DFT results

The (100) surface of Si$_2$CGe (No. 115) (8.7 Å thick) was studied in optB88-vdW, where its work function equals 4.50 eV.
Within MACE-MPA-0+D3(BJ) (machine-learned potential), ordered Al$_{0.5}$In$_{0.25}$Ga$_{0.25}$Te$_{0.375}$Se$_{0.625}$ (No. 6) is found to have a bulk modulus of 27 GPa.
Within MACE-MPA-0 (machine-learned potential), ordered SrHf$_{0.5}$Ti$_{0.5}$O$_3$ (No. 87) (remark: without LO-TO splitting) is found to have a top optical phonon of 795 cm⁻¹.
A slab cut parallel to the (111) plane of LiAl$_3$ (roughly 12 Å in thickness, outermost Al sites occupied by Mg) was studied in PBEsol, where its mean distance to the nearest neighbour equals 2.779 Å, its height between the outermost atoms equals 9.665 Å and its distance from a replaced site to the nearest atom of the rest of the film equals 2.853 Å.
La2Ni2In (P4/mbm) was studied in r²SCAN, where its density of states within about 0.4 eV of the Fermi level equals 0.707 states/eV per atom.
Within PET-OMAD-S (machine-learned potential), the (100) surface of K$_2$Au$_3$ (No. 71) (4.8 Å thick) is found to have a surface energy of 0.46 J/m².
Within PBEsol, an atomically thin sheet of MoW$_2$Te$_6$ is found to have an ionization potential of 4.82 eV.
Within optB88-vdW, an atomically thin sheet of MoO$_3$-II (No. 11) (1-layer) is found to have a cleavage energy of 0.47 J/m².
An atomically thin sheet of PbO (No. 31) (3-layer slab) was studied in LDA (remark: doubtful: the k-points may have missed a band edge, or a crossing of bands), where its electron affinity equals 3.09 eV.
ZrSiC$_2$ (No. 186) was studied in PBE, where its theoretical band gap equals 0.84 eV.
As measured, BiSI (Pnma) has a formation enthalpy of -121.7 kJ/mol (powder, 298 K, EMF of concentration cells). demicheleite-(I) (BiSI) was studied in r2SCAN+D3(BJ), where its energy of formation equals -0.65 eV per atom.
Within PBE, a neutral Ge vacancy (site 1 of 2) in Ge5SiN8 (I-4) (28-atom cell) (remark: doubtful) is found to have a largest spin moment on one atom of 0.263 μB.
An atomically thin sheet of SnMgO$_2$ (No. 39) (2-layer slab) was studied in LDA (remark: doubtful: the cell isn't fully relaxed), where its electron affinity equals 3.99 eV.
Within PET-OMat-S+D3(BJ) (machine-learned potential), BiSb$_3$Te$_6$ (No. 6) is found to have a volume of 32.4 Å³ per atom.
When bulk PtCoO2 (delafossite 3R, R-3m) is measured, the band gap is 0 eV (metallic, no gap). The (11$\bar{2}$0) surface of PtCoO$_2$ delafossite (4.2 Å thick) was studied in r2SCAN+rVV10, where its theoretical band gap equals 0.00 eV.
When Tb (P63/mmc) is measured, the ordered moment is 9.5 μB (hcp, for Tb, neutron diffraction). Within PBE, hcp Tb (remark: not the ground state) is found to have a density of states within about 0.2 eV of the Fermi level of 5.974 states/eV per atom, a spin polarisation near the Fermi level of -68.48 % and a largest spin moment on one atom of 5.725 μB.
Mn$_3$Co$_2$IrGe$_6$ (No. 65) was studied in PBEsol, where its density of states within about 0.4 eV of the Fermi level equals 0.638 states/eV per atom, its spin polarisation near the Fermi level equals 3.47 % and its largest spin moment on one atom equals 1.917 μB.
Al$_2$CO (No. 187) was studied in r²SCAN, where its lattice constant a equals 3.443 Å and its lattice constant c equals 4.051 Å.
Within SevenNet-0 (machine-learned potential), Ru$_2$NbVO$_8$ (No. 71) is found to have a volume of 11.2 Å³ per atom.
In the lab, AlSb (F-43m) shows an ionisation energy of 5.2 eV. Within r²SCAN, the (11$\bar{2}$0) surface of wurtzite AlSb (8.7 Å thick) is found to have an ionization potential of 5.31 eV.
The (110) surface of monoclinic In$_2$Ge$_2$O$_7$ (5.2 Å thick) was studied in PBEsol, where its ionization potential equals 7.47 eV.
Within PET-MAD-S 1.6 (machine-learned potential), ordered Ga$_{0.5}$Al$_{0.5}$N (No. 156) is found to have a volume of 10.9 Å³ per atom.
Experiment gives undoped MoSe2 (2H, P63/mmc) a band gap of 1.16 eV (single crystal, 300 K, FTIR transmission). A neutral Mo-on-Se antisite defect in 2H-MoSe$_2$ (No. 194) (24-atom host supercell) was studied in PBE0 (remark: doubtful), where its theoretical widest gap near the Fermi level equals 1.708 eV and its theoretical gap between filled and empty levels equals 1.708 eV.
When HfSiO4 (I41/amd) is measured, the volume is 10.73 Å³/atom (diffraction). Within PBE, HfSiO$_4$ (No. 186) is found to have a volume of 23.8 Å³ per atom.
Within PW91, the (010) surface of TiSi (No. 65) (12.4 Å thick) is found to have a work function of 3.60 eV.
Within WC, InGa2SbBi2 (P3m1) is found to have a density of states within about 0.4 eV of the Fermi level of 0.107 states/eV per atom.
A neutral In-on-Al antisite (site 3 of 3) in In3Al3P5As (P3m1) (36-atom cell, from the pure elements) was studied in SevenNet-l3i5 (machine-learned potential), where its defect formation energy equals 0.57 eV.
Hf substituting for In in InRu (Pm-3m) (1 in 16) was studied in rev-vdW-DF2 (remark: doubtful: it includes the strain energy of another functional's geometry), where its substitution energy equals -2.74 eV.
Within LDA, ordered Mg$_{0.5}$Zn$_{0.5}$SiO$_3$ (No. 8) (remark: doubtful: it includes the strain energy of another functional's geometry) is found to have an energy of mixing from MgSiO3 and ZnSiO3 in the C2/m structure of 19.34 meV/atom.
Within PBEsol, a neutral vacant Ir site in rutile IrO$_2$ (24-atom host supercell) is found to have a density of states within about 0.4 eV of the Fermi level of 0.531 states/eV per atom.
In the lab, YB4 (P4/mbm) shows a = 7.09, c = 4.01 Å (tetragonal D1e) and a density of 4.36 g/cm³ (tetragonal, theoretical density). Within PBE, YB$_4$ (No. 127) is found to have a lattice constant a of 7.098 Å, a lattice constant c of 4.017 Å, a density of 4.337 g/cm³, a mean distance to the nearest neighbour of 1.901 Å and a shortest distance between two atoms of 1.631 Å.
Within PBE+D3(BJ), a sheet of HfTiS4 (P2/m) (1 layer) is found to have a mean distance to the nearest neighbour of 2.455 Å, a height between the outermost atoms of 2.918 Å, a lattice constant a of 3.503 Å and a lattice constant b of 6.057 Å.